First-principles data

When Ti3SnS8 [P-4m2] (at 5 GPa) is calculated with PBE, the a-axis lattice constant is 4.197 Å, the c-axis length is 12.49 Å, the crystallographic density Dx is 3.916 g/cc, the average nearest-neighbor distance ⟨dNN⟩ is 2.412 Å, the smallest first-neighbour distance of sulfur is 2.359 Å and the longest S–X distance (X = first-shell neighbor) is 2.512 Å.
We ran r2SCAN on trigonal ordered ZnS0.5Se0.5 [P3m1] (+1.5% [11-20] uniaxial strain) and found that its a-axis lattice constant is 3.903 Å, its c-axis length is 25.51 Å, its crystallographic density Dx is 4.724 g/cc, its average nearest-neighbor distance ⟨dNN⟩ is 2.368 Å, its smallest first-neighbour distance of zinc is 2.330 Å and its longest Zn–X distance (X = first-shell neighbor) is 2.462 Å.
When AuScSn2O6 [Pmm2] (at 2.5 GPa) is calculated with PBEsol, the a-axis lattice constant is 3.963 Å, the b-axis length is 8.372 Å, the c-axis length is 3.961 Å, the crystallographic density Dx is 7.269 g/cc, the average nearest-neighbor distance ⟨dNN⟩ is 2.027 Å and the smallest first-neighbour distance of gold is 2.091 Å.
We ran PBE on tetragonal Ir5Sn7 [I4mm] (-4.5% (001) biaxial strain) and found that its a-axis lattice constant is 8.275 Å, its c-axis length is 6.798 Å, its crystallographic density Dx is 12.79 g/cc, its average nearest-neighbor distance ⟨dNN⟩ is 2.607 Å, its smallest first-neighbour distance of tin is 2.549 Å and its longest Sn–X distance (X = first-shell neighbor) is 3.399 Å.
We ran PBE+D3(BJ) on monoclinic HfSSe [C2/m] (under an applied pressure of 6 GPa) and found that its a-axis lattice constant is 12.73 Å, its b-axis length is 3.559 Å, its c-axis length is 6.155 Å, its crystallographic density Dx is 7.826 g/cc, its average nearest-neighbor distance ⟨dNN⟩ is 2.545 Å and its smallest first-neighbour distance of hafnium is 2.509 Å.
When trigonal TiNb2MoN4 [P3m1] (+0.5% (11-20) biaxial strain) is calculated with r2SCAN, the a-axis lattice constant is 2.916 Å, the c-axis length is 11.39 Å, the crystallographic density Dx is 7.672 g/cc, the average nearest-neighbor distance ⟨dNN⟩ is 2.181 Å, the smallest first-neighbour distance of titanium is 2.156 Å and the longest Ti–X distance (X = first-shell neighbor) is 2.181 Å.
When theta-aluminium oxide (+0.5% [010] uniaxial strain) is calculated with PBE, the a-axis lattice constant is 11.91 Å, the b-axis length is 2.956 Å, the c-axis length is 5.673 Å, the crystallographic density Dx is 3.497 g/cc, the average nearest-neighbor distance ⟨dNN⟩ is 1.804 Å and the smallest first-neighbour distance of aluminum is 1.771 Å. When Al2O3 (C2/m) is measured, a = 11.795, b = 2.91, c = 5.621 Å (powder, diffraction structure refinement, on the paper's own axes). When unstrained Al2O3 (θ, monoclinic, C2/m) is measured, the density is 3.56 g/cm³.
When WMo3Te8 [Imm2] is calculated with rev-vdW-DF2, the a-axis lattice constant is 3.535 Å, the b-axis length is 28.14 Å, the c-axis length is 6.123 Å, the crystallographic density Dx is 8.139 g/cc, the average nearest-neighbor distance ⟨dNN⟩ is 2.732 Å and the smallest first-neighbour distance of molybdenum is 2.731 Å.
When Ta2Nb3C2N3 [Amm2] (+2.4% biaxial strain in the (001) plane) is calculated with r2SCAN, the a-axis lattice constant is 2.935 Å, the b-axis length is 3.068 Å, the c-axis length is 25.49 Å, the crystallographic density Dx is 10.22 g/cc, the average nearest-neighbor distance ⟨dNN⟩ is 2.251 Å and the smallest first-neighbour distance of nitrogen is 2.225 Å.
When Mg2SnSiN4 [I-4] is calculated with PBEsol, the a-axis lattice constant is 4.712 Å, the c-axis length is 8.794 Å, the crystallographic density Dx is 4.277 g/cc, the average nearest-neighbor distance ⟨dNN⟩ is 1.885 Å, the smallest first-neighbour distance of silicon is 1.765 Å and the longest Si–X distance (X = first-shell neighbor) is 1.765 Å.
We ran LDA on tetragonal IrMn [P4/mmm] (+3% [110] uniaxial strain) and found that its a-axis lattice constant is 2.633 Å, its c-axis length is 3.561 Å, its crystallographic density Dx is 16.64 g/cc, its average nearest-neighbor distance ⟨dNN⟩ is 2.549 Å, its smallest first-neighbour distance of manganese is 2.549 Å and its longest Mn–X distance (X = first-shell neighbor) is 2.633 Å. In the lab, unstrained IrMn (P4/mmm) shows a = 2.726, c = 3.643 Å (diffraction).
When trigonal WMoS3Se [P3m1] (+0.5% (0001) biaxial strain) is calculated with PBE+D3(BJ), the a-axis lattice constant is 3.197 Å, the c-axis length is 12.25 Å, the crystallographic density Dx is 6.967 g/cc, the average nearest-neighbor distance ⟨dNN⟩ is 2.429 Å, the smallest first-neighbour distance of sulfur is 2.400 Å and the longest S–X distance (X = first-shell neighbor) is 2.417 Å.
When cubic Mn3SnC [Pm-3m] (+1.2% (111) biaxial strain) is calculated with PBEsol, the a-axis lattice constant is 3.860 Å, the crystallographic density Dx is 8.533 g/cc, the average nearest-neighbor distance ⟨dNN⟩ is 2.086 Å, the smallest first-neighbour distance of manganese is 1.930 Å, the longest Mn–X distance (X = first-shell neighbor) is 1.930 Å and the ε⊥ (normal to the (111) plane) is -0.975 %. Measurements on unstrained Mn3SnC (cubic antiperovskite, Pm-3m) find a = 3.994 Å (300 K, powder XRD).
When CuPt-ordered Ga2AsSb [R3m] (at 6 GPa) is calculated with PBE, the a-axis lattice constant is 4.110 Å, the c-axis length is 20.17 Å, the crystallographic density Dx is 5.674 g/cc, the average nearest-neighbor distance ⟨dNN⟩ is 2.475 Å, the smallest first-neighbour distance of gallium is 2.429 Å and the longest Ga–X distance (X = first-shell neighbor) is 2.603 Å.
When tetragonal K2SrH2Br2 [P4/mmm] (under an applied pressure of 4 GPa) is calculated with r2SCAN+D3(BJ), the a-axis lattice constant is 4.438 Å, the c-axis length is 9.220 Å, the crystallographic density Dx is 2.996 g/cc, the average nearest-neighbor distance ⟨dNN⟩ is 2.693 Å, the smallest first-neighbour distance of strontium is 2.219 Å and the longest Sr–X distance (X = first-shell neighbor) is 2.219 Å.
We ran PBEsol on CdZnO2 [P3m1] and found that its a-axis lattice constant is 3.373 Å, its c-axis length is 5.630 Å, its crystallographic density Dx is 6.279 g/cc, its average nearest-neighbor distance ⟨dNN⟩ is 2.015 Å, its smallest first-neighbour distance of zinc is 1.938 Å and its longest Zn–X distance (X = first-shell neighbor) is 2.030 Å.